* zirconium titanate (P-42_1m), [001] axis strained by +2%, remaining dimensions unchanged: RS-DDH theoretical minimum direct energy gap 3.921 eV [observed: unstrained ZrTiO4 (alloy, Pbcn): band gap 3.65 eV (diffuse reflectance at room temperature)]
* UCo5Si3 (P4/mmm): DFT (PBEsol) B0 174 GPa